r2SCAN predicts that trigonal ScRe2C2 (P-3m1) has a volume of 11.5 Å³/atom.

r2SCAN gives orthorhombic bismuth indate (Cmc21) a volume of 13.9 Å³/atom. Experiment gives BiInO3 (Pna21) a volume of 13.99 Å³/atom (diffraction).